{"formula": "actinium aluminum fluoride (AcAlF6)", "sg": "No. 166", "case": "P = 8 GPa", "xc": "HSE06+BSE", "index of refraction at 589 nm (excitons included)": 1.609}
{"formula": "zinc metagermanate ilmenite", "case": "+2.4% biaxial strain parallel to (0001)", "xc": "HSE06+BSE", "index of refraction at 589 nm (excitons included)": 2.039}
{"formula": "Mg3ZnO4", "sg": "Pmmm", "xc": "HSE06+BSE", "index of refraction at 589 nm (excitons included)": 1.920}
{"formula": "gallium aluminum nitride (GaAl2N3)", "sg": "No. 71", "case": "-1.5% biaxial strain parallel to (010)", "xc": "G0W0+BSE", "index of refraction at 589 nm (excitons included)": 2.350, "expt.": "GaAl2N3 (alloy, P63mc): refractive index 2.176 (film, in the basal plane, prism coupling at 632.8 nm)"}
{"formula": "ordered Mg0.5Zn0.5O", "sg": "No. 160", "case": "+2.4% biaxial strain parallel to (10-10)", "xc": "G0W0+BSE", "index of refraction at 589 nm (excitons included)": 1.975}
{"formula": "K2GaInO4", "sg": "P2/m", "xc": "G0W0+BSE", "index of refraction at 589 nm (excitons included)": 1.926}
{"formula": "GeSiN2O", "sg": "Cc", "xc": "HSE06+BSE", "index of refraction at 589 nm (excitons included)": 1.952}
{"formula": "rock-salt ZnO", "sg": "Fm-3m", "case": "-1% uniaxial strain along [111]", "xc": "HSE06+BSE", "index of refraction at 589 nm (excitons included)": 2.208, "expt.": "unstrained ZnO (zincite, P63mc): refractive index 2"}
{"formula": "magnesium aluminum oxide spinel", "sg": "No. 227", "xc": "HSE06+BSE", "index of refraction at 589 nm (excitons included)": 1.776, "expt.": "refractive index 1.72 (mean index)"}
{"formula": "ordered MgSe0.25Te0.75", "sg": "No. 160", "xc": "G0W0+BSE", "index of refraction at 589 nm (excitons included)": 2.417}
{"formula": "YBiO2I2", "sg": "P4mm", "case": "+3% biaxial strain in the (001) plane", "xc": "G0W0+BSE", "index of refraction at 589 nm (excitons included)": 2.571}
{"formula": "BeSe (beryllium selenide)", "sg": "No. 129", "case": "uniaxial [100] strain of +1%, laterally clamped", "xc": "HSE06+BSE", "index of refraction at 589 nm (excitons included)": 2.514}